LiCu2NiS4 (I-42m); DFT (r2SCAN); net moment 0.15 μB per atom
TlFeF6 (Fm-3m); DFT (r2SCAN); largest atomic moment 3.99 μB; magnetisation 0.00 T; lead of parallel spins over the best other order -41 meV per magnetic atom
nickel disulfide (NiS2) (Pnnm, orthorhombic); DFT (r2SCAN); volume 15.6 Å³ per atom [measured: NiS2 (Pa-3): volume = 15.32 Å³/atom (295 K, diffraction)]
RbPt2S3 (R-3m, rhombohedral); DFT (r2SCAN); energy of formation -0.82 eV per atom
RbFeScF6 (I-4m2, tetragonal); DFT (r2SCAN); density 3.60 g/cm³; energy above competing phases 44 meV/atom; cohesive energy 5.00 eV/atom
CsSbBSe3 (C2/m, monoclinic); r2SCAN+rVV10; energy of formation -0.56 eV per atom
Cu3TaSeS3 (R3m); hybrid DFT (HSE06); volume 20.8 Å³ per atom
Cs2Cd7Te8 (C222, orthorhombic); r2SCAN+rVV10; net moment 0.00 μB per atom
NaMgAlF6 (R3); DFT (r2SCAN); density 3.02 g/cm³; energy above competing phases 11 meV/atom; cohesive energy 4.97 eV/atom
Ho2SiO5 (P21/c); hybrid DFT (HSE06) (remark: 4f levels left out); theoretical band gap 6.50 eV
OsNCl4 (Cmc2_1, orthorhombic); DFT (r2SCAN); energy of formation -0.32 eV per atom
Cs2RbTlBr6 (Fm-3m, cubic); HSEsol; net moment 0.00 μB per atom